First-principles data

With PET-MAD-S 1.6 (machine-learned potential), we obtain for BeCl5CsMg (P1) a lowest zone-center optical phonon frequency (negative if imaginary) of 40.55 1/cm.

Calculations on AgSbF6 (R-3) (at 3 GPa) with HISS yield a computed direct band gap of 5.030 eV.

With PET-OMat-S (machine-learned potential), we obtain for A-type Y2O3 (P-3m1) (at 8 GPa) a V/N of 13 Å3/atom. In the lab, Y2O3 (Ia-3) at ambient pressure shows a volume of 14.91 Å³/atom (diffraction).

Calculations on SnSiGe2 (R3m) (+1.5% biaxial strain in the (0001) plane) with AM05 yield a V/N of 26 Å3/atom.

With PBEsol, we obtain for Hf3S8Sr2 (C2/m) (remark: doubtful) a CBM effective mass of 0.64 m0.

With HSE06, we obtain for As2CdHgSb2 (Pm) a near-Fermi-level density of states (DOS, window half-width ≈ 0.4 eV) of 0.331 states/eV per atom.

Calculations on Hg4SSeTe2 (I-42m) (+2.4% uniaxial strain along [110]) with optB88-vdW yield an E_strained − E_unstrained of 1.924 meV per atom and a stress along the uniaxial loading direction (positive for tension) of 0.795 GPa.

Calculations on strontium pyroniobate (Sr2Nb2O7) (C2/m) with PBEsol (remark: doubtful) yield an average linear thermal expansion coefficient at room temperature of 4.397 ×10⁻⁶ K⁻¹.

With vdW-DF2, we obtain for KGaSiS4 (I-4) a CBM effective mass of 0.50 m0.

Calculations on Pb4Se3SnTe2 (R3m) with TPSS yield a computed electronic band gap of 0.4 eV.

Calculations on herzenbergite (stannous sulfide) (pressurized to 3 GPa) with PBEsol on HSE06 bands+SOC yield a spherically averaged electron mobility μ_n (300 K) of 382.2 cm2/V·s and a one-third of the trace of the hole mobility tensor at room temperature of 197.8 cm2/V·s. Measurements on SnS (orthorhombic, Pnma) at ambient pressure find an electron mobility of 13 cm²/(V s). Measurements on SnS (orthorhombic, distorted NaCl, Pnma) at ambient pressure find a hole mobility of 90 cm²/(V s) (300 K).

With HSE06, we obtain for Al2CTi6 (P-62m) a formation enthalpy of -0.4 eV atom⁻¹.

Calculations on Au2Pd2Sn (I4/mmm) with r2SCAN yield a (ρλ)_c of 17.42 10⁻¹⁶ Ω m².

Calculations on Al2Se5 (I4/m) (+1% (001) biaxial strain) with r²SCAN+D3(BJ)-ATM yield a lowest zone-center optical phonon frequency (negative if imaginary) of 96.63 1/cm, a direction-averaged optical dielectric constant of 8.313, a polarization-averaged long-wavelength refractive index of 2.883 and an optical birefringence (extraordinary minus ordinary) of -0.731.

With BEEF-vdW, we obtain for NbRh (P4/mmm) (+0.8% (100) biaxial strain) a computed electronic band gap of 0.0 eV. In the lab, unstrained NbRh (L1_0, P4/mmm) shows a band gap of 0 eV (a metal, no gap).

With r2SCAN, we obtain for HfN3Sc2 (P-3m1) a unit cell dimension a of 3.185 Å, a length of lattice vector c of 7.808 Å, a D_calc of 7.514 g cm⁻³ and a mean nearest-neighbor separation of 2.236 Å.

Calculations on SiTaZr (P-62m) with MACE-MPA-0 (machine-learned potential) yield a G_Hill of 103.8 GPa, an isotropic Young's modulus in the Voigt–Reuss–Hill (VRH) scheme of 261.0 GPa, an elastic stiffness c11 of 313.3 GPa, an elastic stiffness c12 of 123.7 GPa, an elastic stiffness c13 of 117.8 GPa and an elastic stiffness c33 of 271.8 GPa.

Calculations on Br6In2KLa (R3) with r2SCAN yield a D_calc of 3.676 g cm⁻³, a mean nearest-neighbor separation of 3.043 Å, a unit cell dimension a of 8.268 Å, a length of lattice vector c of 20.30 Å and a mean distance d_avg of the 6 nearest atoms from the La site of 2.955 Å.

With HSE06+D3, we obtain for indium(II) selenide (InSe) (C2/m) (-1.5% axial strain in the [001] direction) a V/N of 28 Å3/atom.

With TASK, we obtain for delta-NOTa (-1.5% (001) biaxial strain) a computed direct band gap of 2.903 eV. Experiment gives unstrained NOTa (C2/m) a smallest direct gap of 2.59 eV (powder, optical).

With PET-OMAD-S (machine-learned potential), we obtain for AlAu2Mg (P4/mmm) (remark: without LO-TO splitting) a highest phonon wavenumber at q = 0 (without LO–TO splitting) of 265 1/cm.

With r2SCAN, we obtain for AuBaZn2 (R-3m) (remark: doubtful) a phonon-induced electrical resistivity parallel to the basal plane at room temperature of 69.12 uOhm cm, a phonon contribution to the c-axis resistivity at room temperature of 314.3 uOhm cm, an electron-phonon coupling constant λ of 1.964 and an electronic mean free path at room temperature of 1.560 nm.

Calculations on TaNb2Ru6Pt3 (C2/m) with WC yield a V/N of 15 Å3/atom.

Calculations on BaHInSn (P3m1) with PET-OMAD-S (machine-learned potential) yield a formation enthalpy of -0.5 eV atom⁻¹.

Calculations on AgIn2NaSe3Te (P1) with HSE06 yield a D_calc of 4.858 g cm⁻³, a mean nearest-neighbor separation of 2.666 Å, a unit cell dimension a of 6.378 Å, a b lattice parameter of 6.547 Å, a length of lattice vector c of 7.376 Å and an Ag–neighbour distance averaged over the 4 closest atoms of 2.747 Å.

With M06-2X, we obtain for rhombohedral Bi2Te3 (R-3m) (at 1.5 GPa) a computed direct band gap of 3.130 eV. Experiment gives Bi2Te3 (R-3m) at ambient pressure a smallest direct gap of 0.18 eV.

Calculations on Mo2SSe7W2 (Cm) with HSE06+D3(BJ) yield a computed direct band gap of 1.529 eV.

With PET-OMat-S (machine-learned potential), we obtain for Ta5Au (C2/m) a formation enthalpy of -0.1 eV atom⁻¹.

Calculations on Al5As3InP3 (P3m1) (-3% (0001) biaxial strain) with HSE06 yield a lowest zone-center optical phonon frequency (negative if imaginary) of 38.86 1/cm.

Calculations on C2CuNa (P4/mmm) (+2% (110) biaxial strain) with r2SCAN (remark: without LO-TO splitting) yield a highest phonon wavenumber at q = 0 (without LO–TO splitting) of 1944 1/cm.

Calculations on V2In (I4/mmm) (-2% biaxial strain in the (001) plane) with r2SCAN yield a V/N of 16 Å3/atom.

Calculations on S3Te2Zn5 (R3m) with Stillinger-Weber (force field) yield a V/N of 23 Å3/atom.